DFT results

| Compound | Space group | System | experiment | Functional | Remark | Result |
|---|---|---|---|---|---|---|
| fluorite-type CoSi2(110) slab | - | 9.4 Å thick | - | DFT (PBE) | doubtful: it includes the strain energy of another functional's geometry | specific surface energy 1.8 J m⁻² |
| La2LuYO6 | Pm, no. 6 | neutral point defect V(O) (next to 1 La, 2 Lu and 1 Y), 30-atom supercell, referenced to the pure elements | - | DFT (PBEsol) | - | E_form 6.5 eV |
| Al5PAs3Sb | R3m, no. 160 | neutral point defect Sb(P), 40-atom supercell, referenced to the pure elements | - | revPBE | doubtful: it includes the strain energy of another functional's geometry | E_form 1.4 eV |
| Se8S | P1, no. 1 | - | - | DFT (LDA) | - | hole effective mass m_h* harmonically averaged over directions 0.244 m_e |
| zinc-blende Si0.5Ge0.5(110) slab | F-43m, no. 216 | 4.0-Å-thick slab passivated with hydrogen | Si0.5Ge0.5 (alloy, amorphous): optical gap = 1.45 eV (film, hydrogenated a-Si,Ge:H, about 50 at.% Ge, glow discharge, Tauc plot) | WC | - | computed energy gap 2.2 eV |
| CuPt-ordered Ga2AsSb | R3m | S substituting for As, 1 in 7 | - | BLYP | doubtful | electronic DOS in a window of about ±0.4 eV centered on the Fermi energy 0.110 states/eV per atom |
| TiNbRu2 | - | film, in (110) orientation,, with a thickness of about 9 Å | - | DFT (r2SCAN) | doubtful | electronic DOS in a window of about ±0.2 eV centered on the Fermi energy 0.663 states/eV per atom |
| GaTeCl | Pnnm | sheet, 2 layers | - | PBE+D3(BJ) | - | hole effective mass m_h* harmonically averaged over directions 0.285 m_e |
| antiperovskite Ca3PbO | Pm-3m, no. 221 | - | - | WC | - | formation energy from the elements -1.7 eV per atom |
| BaAgNiP2 | I-4m2 | (100) surface, 4.1 Å film | - | DFT (LDA) | - | electronic DOS in a window of about ±0.2 eV centered on the Fermi energy 0.696 states/eV per atom |
| Janus PtSSe | - | - | - | rev-vdW-DF2 | - | volume 20 Å3/atom |
| ordered Cd0.5Zn0.5S | P3m1, no. 156 | neutral point defect O(i), supercell of 36 atoms | - | PBE0@PBE | - | computed largest E_g near the Fermi energy 3.381 eV; computed ε(lowest unoccupied) − ε(highest occupied) 3.381 eV |
| TiNbO4(010) slab | Cmmm, no. 65 | 6.8 Å thick | - | DFT (PBE) | - | electronic DOS in a window of about ±0.2 eV centered on the Fermi energy 0.685 states/eV per atom |
| HfZrGe2O8 | I-4, no. 82 | point defect Bi(Ge) (site 2 of 2), 1/4 substitution | - | WC | doubtful: the moment doesn't fit the electron count, so bands are partly filled on this k-mesh | total magnetization of the cell 0.809 Bohr magnetons; largest single-site spin moment (m_max) 0.140 Bohr magnetons |
| SnPb2Ge8Si3 | Cm, no. 8 | - | - | DFT (r2SCAN) | doubtful: it includes the strain energy of another functional's geometry | enthalpy of mixing ΔH_mix from the Cm end members Sn3Ge8Si3 and Pb3Ge8Si3 11.84 meV per atom |
| beta-TaNO(001) slab | P21/c, no. 14 | 5.2 Å thick | bulk TaNO (P21/c): smallest direct gap = 2.67 eV (powder, optical) | HSE06@PBE | - | computed smallest valence-to-conduction band gap at the same k-point 3.119 eV |